Computed values

monoclinic Li2Ni3AlO6 (space group C2) | DFT-r2SCAN | largest site-resolved magnetic moment 1.60 μ_B | saturation magnetization 0.00 T | energetic preference for ferromagnetism over the lowest-lying alternative ordering -89 meV per magnetic atom
monoclinic trivanadium heptoxide (V3O7) (space group C2/c) | r²SCAN+U (remark: the magnetic order is undecided) | largest site-resolved magnetic moment 0.71 μ_B | saturation magnetization 0.10 T | energetic preference for ferromagnetism over the lowest-lying alternative ordering 0.0 meV per magnetic atom
orthorhombic Ni5HfO4(BO3)2 (space group Pnma) | r²SCAN+U | largest site-resolved magnetic moment 1.70 μ_B | saturation magnetization 0.00 T | energetic preference for ferromagnetism over the lowest-lying alternative ordering -16 meV per magnetic atom
perovskite TlCrO3 | r²SCAN+U+rVV10 | largest site-resolved magnetic moment 2.40 μ_B | saturation magnetization 0.00 T | energetic preference for ferromagnetism over the lowest-lying alternative ordering -23 meV per magnetic atom [experiment: ordered moment = 2.46 μB (for Cr, at 1.5 K, by neutron diffraction, on a polycrystal)]
fresnoite-type Rb2V3O8 | r²SCAN+U+rVV10 (remark: the magnetic order is undecided) | largest site-resolved magnetic moment 0.66 μ_B | saturation magnetization 0.05 T | energetic preference for ferromagnetism over the lowest-lying alternative ordering 0.0 meV per magnetic atom
Y2Co2O7 (space group Fd-3m) | DFT-r2SCAN | largest site-resolved magnetic moment 0.94 μ_B | saturation magnetization 0.00 T | energetic preference for ferromagnetism over the lowest-lying alternative ordering -9 meV per magnetic atom
monoclinic Mn3ReO6 (space group Pc) | DFT-r2SCAN (remark: the magnetic order is undecided) | largest site-resolved magnetic moment 3.96 μ_B | saturation magnetization 0.43 T | Fermi-level spin polarization magnitude 100 % | energetic preference for ferromagnetism over the lowest-lying alternative ordering -60 meV per magnetic atom [experiment: Mn3ReO6 (P21/c): ordered moment = 4.5 μB (for Mn, the largest, on the perovskite's A sites, at 10 K, by neutron diffraction, on a powder)]
Sc6Ni16Si7 G-phase | DFT-r2SCAN (remark: the magnetic order is undecided) | largest site-resolved magnetic moment 0.04 μ_B | saturation magnetization 0.03 T | Fermi-level spin polarization magnitude 3 % | energetic preference for ferromagnetism over the lowest-lying alternative ordering 2.6 meV per magnetic atom
monoclinic MnZnAs (space group P21/m) | DFT-r2SCAN | largest site-resolved magnetic moment 3.51 μ_B | saturation magnetization 0.00 T | Fermi-level spin polarization magnitude 0.00 % | energetic preference for ferromagnetism over the lowest-lying alternative ordering -47 meV per magnetic atom
tetragonal Ba2NpMoO6 (space group I4/m) | r²SCAN+U | largest site-resolved magnetic moment 1.77 μ_B | saturation magnetization 0.00 T | energetic preference for ferromagnetism over the lowest-lying alternative ordering -9 meV per magnetic atom
GdSbO4 (space group C2/c) | DFT-r2SCAN | largest site-resolved magnetic moment 6.86 μ_B | saturation magnetization 0.00 T | energetic preference for ferromagnetism over the lowest-lying alternative ordering -2 meV per magnetic atom
rhombohedral MnCo3Si4 (space group R3) | DFT-r2SCAN | largest site-resolved magnetic moment 0.60 μ_B | saturation magnetization 0.27 T | Fermi-level spin polarization magnitude 40 % | energetic preference for ferromagnetism over the lowest-lying alternative ordering 27 meV per magnetic atom
triclinic Sr4BiNbV6O22 (space group P1) | DFT-r2SCAN (remark: the magnetic order is undecided) | largest site-resolved magnetic moment 0.57 μ_B | saturation magnetization 0.05 T | energetic preference for ferromagnetism over the lowest-lying alternative ordering 0.0 meV per magnetic atom
Y7MnIn8Te16 (space group R-3m) | HSEsol | largest site-resolved magnetic moment 4.58 μ_B | saturation magnetization 0.05 T
Yb(NO3)3 (space group P21/c) | DFT-r2SCAN (remark: the magnetic order is undecided) | largest site-resolved magnetic moment 0.88 μ_B | saturation magnetization 0.00 T | energetic preference for ferromagnetism over the lowest-lying alternative ordering -1 meV per magnetic atom
orthorhombic BaCe2O4 (space group Pnma) | DFT-r2SCAN (remark: the magnetic order is undecided) | largest site-resolved magnetic moment 0.92 μ_B | saturation magnetization 0.19 T | Fermi-level spin polarization magnitude 92 % | energetic preference for ferromagnetism over the lowest-lying alternative ordering 0.0 meV per magnetic atom
tetragonal Sc4Mg3 (space group I4/mmm) | r²SCAN+rVV10 (remark: the magnetic order is undecided) | largest site-resolved magnetic moment 0.35 μ_B | saturation magnetization 0.03 T | Fermi-level spin polarization magnitude 21 %
Zn2V4O9 (space group C2/c) | r²SCAN+U (remark: the magnetic order is undecided) | largest site-resolved magnetic moment 1.47 μ_B | saturation magnetization 0.00 T | energetic preference for ferromagnetism over the lowest-lying alternative ordering -5 meV per magnetic atom
nickel orthoborate kotoite | r²SCAN+U | largest site-resolved magnetic moment 1.71 μ_B | saturation magnetization 0.00 T | energetic preference for ferromagnetism over the lowest-lying alternative ordering -5 meV per magnetic atom
3R-niobium diselenide (space group R3m) | r²SCAN+D3 (remark: the magnetic order is undecided) | largest site-resolved magnetic moment 0.54 μ_B | saturation magnetization 0.15 T | Fermi-level spin polarization magnitude 71 % | energetic preference for ferromagnetism over the lowest-lying alternative ordering 1 meV per magnetic atom
monoclinic Y7Cu16FeO32 (space group C2) | r²SCAN+U (remark: the magnetic order is undecided) | largest site-resolved magnetic moment 4.05 μ_B | saturation magnetization 0.06 T | energetic preference for ferromagnetism over the lowest-lying alternative ordering -22 meV per magnetic atom
hexagonal TbDy (space group P-6m2) | DFT-r2SCAN (remark: 4f moments left out; the magnetic order is undecided) | largest site-resolved magnetic moment 0.22 μ_B | saturation magnetization 0.00 T | Fermi-level spin polarization magnitude 0.00 % | energetic preference for ferromagnetism over the lowest-lying alternative ordering 0.0 meV per magnetic atom
tetragonal Hf4TiN4 (space group I4/m) | DFT-r2SCAN (remark: the magnetic order is undecided) | largest site-resolved magnetic moment 0.22 μ_B | saturation magnetization 0.05 T | Fermi-level spin polarization magnitude 14 % | energetic preference for ferromagnetism over the lowest-lying alternative ordering -2 meV per magnetic atom
tetragonal NpCoGa5 (space group P4/mmm) | DFT-r2SCAN | largest site-resolved magnetic moment 3.46 μ_B | saturation magnetization 0.00 T | Fermi-level spin polarization magnitude 0.00 % | energetic preference for ferromagnetism over the lowest-lying alternative ordering -150 meV per magnetic atom